Compound; Symmetry; Method; Remark; Cell volume per atom [Å³ per atom]; observed
ordered Cs0.5Rb0.5CaH3; Fm-3m, no. 225; HSE06 hybrid DFT; -; 19.1; -
Ni5PdSi3; Amm2; GGA-PBEsol; -; 11.3; -
CrRhAs; P-62m; r2SCAN meta-GGA; not the ground state; 15.0; volume 14.58 Å³/atom (diffraction)
BaSr3In4P4; I4mm; PET-MAD-S 1.6 (machine-learned potential); -; 30.2; -
ordered Ta0.5Nb0.5W3; Imm2, no. 44; GGA-PBEsol; -; 16.1; -
Ag-Cu compound Ag5Cu2; C2/m, no. 12; EAM (force field); -; 15.6; -
ordered FrZn0.5Cd0.5Sb; Amm2, no. 38; PET-MAD-S 1.6 (machine-learned potential); -; 40.0; -
NiPtCu12; P-1; MACE-MPA-0 (machine-learned potential); -; 12.2; -
barium magnesium yttrium oxide (BaMgY2O5); Immm, no. 71; HSE06 hybrid DFT; -; 13.7; -
ordered Ba1.5Sr0.5NiH4; Amm2, no. 38; GGA-PBEsol; -; 15.7; -
Y2CoNi3Si4; P-4m2; r2SCAN meta-GGA; -; 14.6; -
Hf-Ru-In compound Hf5Ru4In; P4/mmm, no. 123; PET-OMat-S (machine-learned potential); -; 18.2; -